{"formula": "Ca2ZnBiAs (calcium zinc bismuth arsenide)", "sg": "No. 11", "case": "at T = 300 K", "xc": "r2SCAN+rVV10", "lattice heat conductivity [W/mK]": 1.6, "isotopically pure lattice thermal conductivity [W/mK]": 1.6, "lattice thermal conductivity at a grain size of 100 nm [W/mK]": 1.1, "phonon thermal diffusivity Dph [mm²/s]": 1.1, "isochoric heat capacity Cv [MJ/(m³ K)]": 1.42, "heat-capacity-weighted anharmonic linewidth-to-frequency ratio in percent": 2.5}
{"formula": "Y2Cl3", "sg": "C2/m", "case": "at 300 K", "xc": "r2SCAN+rVV10", "lattice heat conductivity [W/mK]": 4.1, "isotopically pure lattice thermal conductivity [W/mK]": 4.1, "lattice thermal conductivity at a grain size of 100 nm [W/mK]": 2.9, "phonon thermal diffusivity Dph [mm²/s]": 2.7, "isochoric heat capacity Cv [MJ/(m³ K)]": 1.53, "heat-capacity-weighted anharmonic linewidth-to-frequency ratio in percent": 1.1}
{"formula": "ordered AlSb0.125As0.875", "sg": "No. 216", "case": "at T = 300 K", "xc": "r2SCAN", "lattice heat conductivity [W/mK]": 57, "isotopically pure lattice thermal conductivity [W/mK]": 58, "lattice thermal conductivity at a grain size of 100 nm [W/mK]": 16, "phonon thermal diffusivity Dph [mm²/s]": 37, "isochoric heat capacity Cv [MJ/(m³ K)]": 1.55, "heat-capacity-weighted anharmonic linewidth-to-frequency ratio in percent": 0.29}
{"formula": "CaPdVO5", "sg": "P-1", "case": "at 300 K", "xc": "r2SCAN", "lattice thermal conductivity κL in the a direction [W/mK]": 3.1, "phonon thermal conductivity along b [W/mK]": 2.7, "κph ∥ c [W/mK]": 3.8}
{"formula": "MgZnV4O10", "sg": "Amm2", "case": "at 300 K", "xc": "r2SCAN+U", "lattice heat conductivity [W/mK]": 4.1, "isotopically pure lattice thermal conductivity [W/mK]": 4.1, "lattice thermal conductivity at a grain size of 100 nm [W/mK]": 3.1, "phonon thermal diffusivity Dph [mm²/s]": 1.7, "isochoric heat capacity Cv [MJ/(m³ K)]": 2.39, "heat-capacity-weighted anharmonic linewidth-to-frequency ratio in percent": 3.0}
{"formula": "YAl3O6 (yttrium aluminum oxide)", "sg": "No. 15", "case": "at T = 300 K", "xc": "r2SCAN", "lattice thermal conductivity κL in the a direction [W/mK]": 7.7, "phonon thermal conductivity along b [W/mK]": 7.4, "κph ∥ c [W/mK]": 9.6}
{"formula": "Mn2SnS4 (manganese tin sulfide)", "sg": "No. 65", "case": "at T = 300 K", "xc": "r2SCAN", "lattice heat conductivity [W/mK]": 2.7, "isotopically pure lattice thermal conductivity [W/mK]": 2.7, "lattice thermal conductivity at a grain size of 100 nm [W/mK]": 1.9, "phonon thermal diffusivity Dph [mm²/s]": 1.4, "isochoric heat capacity Cv [MJ/(m³ K)]": 1.90, "heat-capacity-weighted anharmonic linewidth-to-frequency ratio in percent": 4.7}
{"formula": "Be2(BO3)(OH)·H2O", "sg": "No. 1", "case": "at T = 300 K", "xc": "r2SCAN+rVV10", "lattice thermal conductivity κL in the a direction [W/mK]": 12, "phonon thermal conductivity along b [W/mK]": 11, "κph ∥ c [W/mK]": 5.8}
{"formula": "ordered Mg0.5Zn0.5O", "sg": "No. 33", "case": "at T = 300 K", "xc": "r2SCAN", "lattice heat conductivity [W/mK]": 25, "isotopically pure lattice thermal conductivity [W/mK]": 27, "lattice thermal conductivity at a grain size of 100 nm [W/mK]": 11, "phonon thermal diffusivity Dph [mm²/s]": 9.5, "isochoric heat capacity Cv [MJ/(m³ K)]": 2.68, "heat-capacity-weighted anharmonic linewidth-to-frequency ratio in percent": 0.87}
{"formula": "CrAsTe", "sg": "No. 29", "case": "at T = 600 K", "xc": "r2SCAN", "lattice heat conductivity [W/mK]": 6.7, "isotopically pure lattice thermal conductivity [W/mK]": 6.8, "lattice thermal conductivity at a grain size of 100 nm [W/mK]": 4.2, "phonon thermal diffusivity Dph [mm²/s]": 3.6, "isochoric heat capacity Cv [MJ/(m³ K)]": 1.87, "heat-capacity-weighted anharmonic linewidth-to-frequency ratio in percent": 1.2}
{"formula": "MgGaAlTe3Se", "sg": "P1", "case": "at 300 K", "xc": "r2SCAN+rVV10", "lattice heat conductivity [W/mK]": 5.4, "isotopically pure lattice thermal conductivity [W/mK]": 5.6, "lattice thermal conductivity at a grain size of 100 nm [W/mK]": 2.9, "phonon thermal diffusivity Dph [mm²/s]": 4.2, "isochoric heat capacity Cv [MJ/(m³ K)]": 1.28, "heat-capacity-weighted anharmonic linewidth-to-frequency ratio in percent": 0.87}
{"formula": "AgCd2AlS4 (silver cadmium aluminum sulfide)", "sg": "No. 121", "case": "at T = 300 K", "xc": "r2SCAN", "lattice thermal conductivity κL in the a direction [W/mK]": 2.2, "phonon thermal conductivity along b [W/mK]": 2.2, "κph ∥ c [W/mK]": 2.1}
{"formula": "CsGaS3 (cesium gallium sulfide)", "sg": "No. 14", "case": "at T = 300 K", "xc": "r2SCAN+rVV10", "lattice thermal conductivity κL in the a direction [W/mK]": 0.46, "phonon thermal conductivity along b [W/mK]": 0.47, "κph ∥ c [W/mK]": 0.82}
{"formula": "rhombohedral AlNdO3", "case": "at T = 300 K", "xc": "r2SCAN", "lattice thermal conductivity κL in the a direction [W/mK]": 6.7, "phonon thermal conductivity along b [W/mK]": 6.7, "κph ∥ c [W/mK]": 9.9, "measured": "thermal conductivity 7.5 W/(m K) (295 K)"}
{"formula": "K2Sn2Se5 (potassium tin selenide)", "sg": "No. 15", "case": "at T = 300 K", "xc": "r2SCAN+rVV10", "lattice thermal conductivity κL in the a direction [W/mK]": 0.68, "phonon thermal conductivity along b [W/mK]": 0.47, "κph ∥ c [W/mK]": 0.79}
{"formula": "MnScGaS4", "sg": "Pnma", "case": "at 600 K", "xc": "r2SCAN", "lattice heat conductivity [W/mK]": 1.7, "isotopically pure lattice thermal conductivity [W/mK]": 1.7, "lattice thermal conductivity at a grain size of 100 nm [W/mK]": 1.3, "phonon thermal diffusivity Dph [mm²/s]": 0.84, "isochoric heat capacity Cv [MJ/(m³ K)]": 1.96, "heat-capacity-weighted anharmonic linewidth-to-frequency ratio in percent": 5.9}